crystal & symmetry & system & method & highest spin moment of any atom [μ_B] & measured \\
\hline
KCdCrBr$_6$ & P312 & - & r2SCAN & 3.036 & - \\
ilmenite nickel titanate & - & P = 4 GPa & r2SCANh & 1.691 & NiTiO3 (R-3) at ambient pressure: ordered moment = 2.25 μB (for Ni) \\